We ran RPBE on the (111) surface of platinum gallium germanide PtGaGe (F-43m, No. 216) (remark: on the Ge side of (111), next to Ge) and found that its RPBE activation energy for O2* dissociation is 0.107 eV. Measurements on MgSb2O6 (P42/mnm) find an optical gap of 4.3 eV (powder, optical). We ran evGW0 from r2SCAN on MgSb2O6 (P42/mnm) and found that its lowest direct quasiparticle bandgap at the evGW₀ level is 4.18 eV. We ran G0W0@r2SCAN on InSiTe3 (P-31m, No. 162) and found that its calculated G₀W₀ gap is 1.07 eV. We ran HSE on AgBi3Ge6O18 (P1, No. 1) and found that its calculated direct gap Eg^dir is 2.13 eV. When the (100) surface of Ta-Nb-W compound Ta6NbW3 (P21/m, No. 11) is calculated with r²SCAN, the work function φ is 3.5 eV. In experiments on HfAl (Bf type, Cmcm), the density is 9.07 g/cm³ (powder, X-ray density from cell). We ran r²SCAN on the Hf-Al compound HfAl (Fm-3m, No. 225) and found that its density is 8.17 g/cm3, its atomization energy per atom is 4.75 eV atom⁻¹ and its Fermi-level density of states is 0.764 per eV per atom. We ran HSE on the bismuth indium telluride BiIn3Te2 (P-3m1, No. 164) and found that its calculated energy gap is 0.0 eV. We ran the study of a defect (r2SCAN, against HSE06's band edges) on a Cr dopant on a Sc site (Cr_Sc) in yttrium scandium oxide YSc3O6 (P21/m, No. 11) and found that its energy of formation of the defect with the Fermi energy at the gap centre, in the growth limit that favours it is 0.25 eV. When the (001) surface of scandium bismuth telluride Sc5Bi4Te (I4/m, No. 87) is calculated with r2SCAN+rVV10, the work function φ is 3.9 eV. In experiments on NiFe2O4 (inverse spinel, Fd-3m), the saturation moment per atom is 0.343 μB (0 K). When inverse spinel diiron nickel tetraoxide (Imma, No. 74) is calculated with HSE, the total magnetic moment per atom is 0.3 μ_B/atom. When strontium thioindate (Imma, No. 74) is calculated with r²SCAN, the hydrogenic donor ionization energy ED is 8.1 meV, the hydrogenic donor radius is 54.0 angstrom and the static permittivity εs in the screened Coulomb potential of a point charge is 16.4. We ran the study of doping limits (r2SCAN+rVV10, against HSE06's band edges) on the barium gallium selenide Ba5Ga4Se10 (Fmm2, No. 42) and found that its CBM energy minus n-type Fermi-level pinning energy is 0.91 eV and its VBM-referenced Fermi energy at the hole-doping limit is 0.75 eV. We ran PBE0 on the sodium barium calcium oxide NaBa17Ca9O27 (Cm, No. 8) (remark: the magnetic order is undecided) and found that its total magnetic moment per atom is 0.0 μ_B/atom. When lutetium dodecaboride (Fm-3m, No. 225) is calculated with r²SCAN, the atomic volume is 8 Å³/atom. We ran G0W0@r2SCAN on chalcopyrite magnesium silicon diphosphide and found that its calculated spin-orbit-corrected G0W0 minimum direct gap is 2.34 eV and its lowest direct bandgap relative to the fundamental bandgap (one-shot GW with spin-orbit interaction) is 0.00 eV. We ran r²SCAN on the Ni-Os-Al compound NiOs2Al3 (Cmmm, No. 65) and found that its density is 11.07 g/cm3, its energy above the convex hull of competing phases is -1 meV atom⁻¹, its atomization energy per atom is 5.85 eV atom⁻¹ and its Fermi-level density of states is 0.27 per eV per atom. We ran r²SCAN on AgZn2InPo4 (I-42m, No. 121) and found that its E_f is -0.3 eV atom⁻¹. We ran r2SCAN+U on Ni2Co(PO4)2 (P21) and found that its max. atomic moment is 2.60 μB, its Js is 0.00 T and its energy gain of the FM state over the most stable alternative spin configuration is -6 meV per magnetic atom. We ran r²SCAN on the C15 CaAl2(311) surface (Fd-3m, No. 227) and found that its work function φ is 3.4 eV. We ran r²SCAN on the Zr4BN2(31-1) surface (C2/m, No. 12) and found that its r2SCAN-calculated energy of nondissociative adsorption of H2O is -0.86 eV. When the lanthanum indium sulfide LaIn3S6 (P21/m, No. 11) is calculated with r2SCAN+rVV10, the E_f is -1.2 eV atom⁻¹. When the Ag2HgSiSeS3(010) surface (Cm, No. 8) is calculated with r2SCAN+rVV10 (remark: perhaps lowered by a distortion), the surface energy per unit area is 0.5 J/m2. When the MAX-phase V2GaC(0001) surface is calculated with RPA, on RPBE's structures, the ΔE_ads of CO at the RPA level is -1.96 eV. In experiments on Mn3Si (D0_3, Fm-3m), the ordered moment is 1.72 μB (for Mn, 4.2 K, C site). We ran r²SCAN on trimanganese silicide (I4/mmm, No. 139) and found that its max. atomic moment is 3.33 μB, its Js is 0.26 T, its unsigned degree of spin polarisation at EF is 77 % and its energy gain of the FM state over the most stable alternative spin configuration is -159 meV per magnetic atom.